Calculated properties

| compound | space group | case | functional | result | experiment |
|---|---|---|---|---|---|
| Ca<sub>7</sub>Ag<sub>24</sub>CuF<sub>48</sub> | Cmm2 | - | r²SCAN | average volume per atom 15.8 Å³ per atom | - |
| ScZrMnAl<sub>3</sub> | P-3m1 | - | r²SCAN | formation enthalpy -0.52 eV per atom | - |
| NaYSiO<sub>4</sub> | Pnma | (110) surface plane | r²SCAN | surface formation energy 1.14 J m-2 | - |
| Y<sub>2</sub>Ru<sub>3</sub>Si<sub>3</sub> | P4/nmm | - | r²SCAN | shear modulus 76 GPa; Young's modulus E 191 GPa | - |
| LiAl7O2N6 | Pbam | - | HSE06 | theoretical E<sub>g</sub>^dir 5.46 eV | - |
| InAlTeO<sub>6</sub> | P312 | - | r²SCAN+rVV10 | net magnetic moment μ 0.00 μB/atom | - |
| LiNbWO6 | P-421m | - | r²SCAN | average volume per atom 11.3 Å³ per atom | volume 11.29 Å³/atom (diffraction) |
| Mg<sub>35</sub>P | P-6m2 | - | r²SCAN | average volume per atom 22.1 Å³ per atom | - |